| crystal | space group | system | measured | theory | remark | result |
|---|---|---|---|---|---|---|
| CaV2P4O14 | P-1 | - | - | PBE+U | - | maximum local spin moment 1.910 Bohr magnetons |
| Zn2SnSiO6 | #146 | - | - | CHGNet 0.3.0 (machine-learned potential) | - | volume per atom 10.2 Å³/atom |
| Hf2ZrTiS8 | #10 | - | - | SevenNet-0+D3(BJ) (machine-learned potential) | - | G_VRH 24.94 GPa; modulus of elasticity (Hill average) 63.21 GPa |
| InS | #194 | at 2 GPa | - | PBE+D3(BJ) | - | G_VRH 20.03 GPa; modulus of elasticity (Hill average) 52.23 GPa; elastic stiffness coefficient c11 82.25 GPa; elastic stiffness coefficient c12 33.84 GPa; elastic stiffness coefficient c13 24.99 GPa |
| SnGe4SeTe4 | #8 | (010) biaxial strain, ε∥ = +2%, ε⊥ = 0 | - | DFT (PBE) | - | hole effective mass (harmonic mean over directions) 0.261 m_e |
| Mg2SnGeO6 | #146 | - | - | DFT (LDA) | - | volume per atom 10.2 Å³/atom |
| ScInN2 | Cm | - | - | BLYP | - | formation energy -0.91 eV per atom |
| B2NAs | #160 | - | - | GFN1-xTB (tight binding) | doubtful: so small a gap may close between the k-points | theoretical band-gap energy 0.07 eV |
| LaY2TiO6 | P3m1 | - | - | DFT (PBEsol) | - | density ρ 5.909 g/cm³; mean NN distance 2.217 Å; lattice parameter a 3.664 Å; lattice parameter c 11.13 Å; average Ti-site bond length (4 nearest neighbors) 2.108 Å |
| BaSn2Bi2 | P-3m1 | - | - | LAK | doubtful | electronic density of states near the Fermi level (within about 0.2 eV) 0.436 states/eV per atom |
| PbSiC2 | #156 | (10-10) in-plane biaxial strain of -1.5% | - | PW91 | - | volume per atom 14.3 Å³/atom |
| Mg2CdZnS4 | #99 | - | - | DFT (PBE) | - | formation energy -0.93 eV per atom |
| Lu2Sc2Si3 | #187 | - | - | DFT (PBE) | doubtful: the cell isn't fully relaxed | formation energy -0.35 eV per atom |
| SrHfCO | R3m | -2.4% biaxial strain in the (0001) plane | - | PET-OMat-S (machine-learned potential) | - | total energy per atom referenced to zero strain 16.78 meV/atom; avg. in-plane stress (+ = tension) -7.694 GPa |
| Ti3TaNb4Ru8 | #99 | at 16 GPa | - | DFT (r2SCAN) | - | volume per atom 14.4 Å³/atom |
| InGaAlP3 | #8 | (100) in-plane biaxial strain of +0.8% | - | DFT (PBEsol) | - | hole effective mass (harmonic mean over directions) 0.239 m_e; total energy per atom referenced to zero strain 1.325 meV/atom; avg. in-plane stress (+ = tension) 1.264 GPa |
| simple cubic Sn | - | - | - | PBE+SOC | - | electronic density of states near the Fermi level (within about 0.2 eV) 0.531 states/eV per atom; average Fermi velocity 13.34 10⁵ m/s |
| TaWSe4 | P-6m2 | +4.5% biaxial strain in the (0001) plane, other dimensions held | - | rev-vdW-DF2 | - | electronic density of states near the Fermi level (within about 0.2 eV) 0.458 states/eV per atom; total energy per atom referenced to zero strain 52.88 meV/atom; avg. in-plane stress (+ = tension) 8.199 GPa |
| Hf3TaC4 | #221 | - | - | MACE-MPA-0 (machine-learned potential) | - | formation energy -0.95 eV per atom |
| B2NP | #156 | - | - | PBEsol+D3(BJ) | doubtful: it includes the strain energy of another functional's geometry | formation energy -0.05 eV per atom |
| Co16GeP5 | #2 | - | - | DFT (PBE) | - | maximum local spin moment 1.170 Bohr magnetons |
| K2PtC2 | P-3m1 | - | - | optB88-vdW | - | average electron effective mass 0.26 m_e |
| beta-GeTe | - | - | - | PBE0 | doubtful: the step to a band edge, which was taken from another method's bands, may not hold here | theoretical Eg^dir 0.846 eV |
| CdTe2 | Pa-3 | - | - | HSE06@PBE | - | theoretical Eg^dir 1.108 eV |
| Au3AgIn | P3m1 | -2% biaxial strain in the (0001) plane | - | LAK | - | electronic density of states near the Fermi level (within about 0.2 eV) 0.300 states/eV per atom |
| Ga2AlInS6 | #8 | - | - | PBE+D3 | - | theoretical band-gap energy 1.01 eV |
| cristobalite-type BPO4 | - | - | volume 10.38 Å³/atom (diffraction) | PET-OMat-S (machine-learned potential) | - | volume per atom 11.0 Å³/atom |
| TiTaGe2 | #25 | (001) in-plane biaxial strain of +1.2% | - | DFT (PBE) | - | electronic density of states near the Fermi level (within about 0.2 eV) 0.448 states/eV per atom; average Fermi velocity 6.137 10⁵ m/s |
| B2 AuCd | #221 | (110) in-plane biaxial strain of -0.5% | - | DFT (PBEsol) | - | electronic density of states near the Fermi level (within about 0.2 eV) 0.241 states/eV per atom; average Fermi velocity 15.18 10⁵ m/s; total energy per atom referenced to zero strain 0.580 meV/atom; avg. in-plane stress (+ = tension) -0.892 GPa |
| AlGa2N3 | #164 | - | - | DFT (r2SCAN) | - | bulk modulus 254 GPa |
| ZrGeO4 | Cmmm | - | - | DFT (PBEsol) | - | formation energy -2.48 eV per atom |
| Sc6Se2Te7 | #12 | - | - | PET-OMat-S+D3(BJ) (machine-learned potential) | without LO-TO splitting | highest optical phonon frequency at Γ 263 1/cm |